DFT results

At the DFT-LDA level, CuAu-ordered CuInS2 (P-4m2) (+3% biaxial strain in the (110) plane, other dimensions held) shows a theoretical energy gap of 0.0 eV. Measurements on unstrained CuInS2 (chalcopyrite, I-42d) find a band gap of 1.53 eV.
According to GW (G0W0@HSE06), KTlS3 (No. 36) (shear strain of +1.12% between the [001] and [010] directions) has a theoretical energy gap of 2.3 eV.
At the BEEF-vdW level, ZrTiTe4 (No. 10) (under uniaxial strain of -3% in the [001] direction) shows a theoretical energy gap of 0.0 eV.
According to DD-RSH-CAM, MgLu2O4 (No. 74) has a theoretical energy gap of 6.8 eV.
At the HSE12s level, Sc6CuAuIn4 (No. 139) shows a theoretical energy gap of 0.0 eV.
According to GLLB-SC, SrGeN2 (No. 122) has a theoretical energy gap of 4.6 eV.
According to DFT-LDA, InGeCrF6 (P3) (+1.5% uniaxial strain along [11-20], other dimensions held) has a theoretical energy gap of 1.6 eV.
According to r2SCAN meta-GGA, SrCa2NAs (No. 123) (lattice fixed to that of SrCa2NSb) has a theoretical energy gap of 0.7 eV.
At the OFR2 level, GaAl3N4 (No. 115) (-1.2% equibiaxial strain in (001)) shows a theoretical energy gap of 3.3 eV. In the lab, Al0.75Ga0.25N (alloy, wurtzite, P63mc) shows a band gap of 5.25 eV (film, 300 K, deep-UV photoluminescence).
According to HSE06 hybrid DFT, LiAl2NbO6 (No. 146) has a theoretical energy gap of 5.2 eV.
According to DD-RSH-CAM, Mg3CdO4 (No. 47) (under uniaxial strain of +1.5% in the [100] direction) has a theoretical energy gap of 5.0 eV.
According to r2SCAN meta-GGA, Li2GeSe2Te (Imm2) (+1.5% biaxial strain in the (001) plane) has a theoretical energy gap of 1.3 eV.
At the GGA-PBEsol level, Ba2SrSc (F-43m) shows a theoretical energy gap of 0.0 eV.
According to HSE06 hybrid DFT, Cu3PSe4 (No. 215) (+0.5% equibiaxial strain in (001)) (remark: doubtful) has a theoretical energy gap of 0.3 eV. Experimentally, Cu3PSe4 (Pmn21) has an optical gap of 1.4 eV (at room temperature, by diffuse reflectance, on a powder).
According to HSE06 hybrid DFT, Ag2ScF5 (Immm) (on the lattice of Ag2AlF5) has a theoretical energy gap of 3.3 eV.
According to HSE06 hybrid DFT, NiAu4Li (P4/mmm) has a theoretical energy gap of 0.0 eV.
At the MS2 level, Al3BNP3 (No. 8) (P = 6 GPa) shows a theoretical energy gap of 0.4 eV.
According to r2SCAN+SOC, Zr2TaRu6Zn3 (Cmmm) has a theoretical energy gap of 0.0 eV.
According to GW (G0W0@r2SCAN), InGa5Sb6 (No. 146) (-2% equibiaxial strain in (0001)) has a theoretical energy gap of 0.7 eV.
At the PBEsol+DMFT level, MoMnIrSi (No. 44) shows a theoretical energy gap of 0.0 eV.
According to GGA-PBEsol, In2Ga3Al2Sb7 (No. 160) has a theoretical energy gap of 0.0 eV.
At the PBEsol+SOC level, IrNi (No. 221) (lattice fixed to that of IrAl) shows a theoretical energy gap of 0.0 eV.
At the optB88-vdW level, ScSb2Se2S2Br (No. 12) (under uniaxial strain of -1% in the [010] direction) shows a theoretical energy gap of 1.2 eV.
According to MS0, SrLuAuS3 (No. 63) has a theoretical energy gap of 2.0 eV.
According to HSE06 hybrid DFT, BaSe2S (No. 113) (under uniaxial strain of -3% in the [100] direction) has a theoretical energy gap of 1.8 eV.
According to rVV10, Rh3P3I4Cl2 (No. 8) has a theoretical energy gap of 0.2 eV.
At the DFT-LDA level, ZrPtPdZn (F-43m) shows a theoretical energy gap of 0.0 eV.
At the HSE06 hybrid DFT level, La2PtAu (No. 38) shows a theoretical energy gap of 0.0 eV.
At the PBEsol+DMFT level, ScTi2B4 (No. 71) shows a theoretical energy gap of 0.0 eV.
At the HISS+SOC level, Ta2SiB (No. 194) (lattice fixed to that of Ta2GaB) shows a theoretical energy gap of 0.0 eV.
At the r2SCAN+rVV10 level, HfTi4S4Se6 (No. 156) (under uniaxial strain of -3.6% in the [1-100] direction) shows a theoretical energy gap of 0.0 eV.
At the HSE06 hybrid DFT level, ZrAgGa (No. 187) (lattice fixed to that of ZrAgAl) shows a theoretical energy gap of 0.0 eV.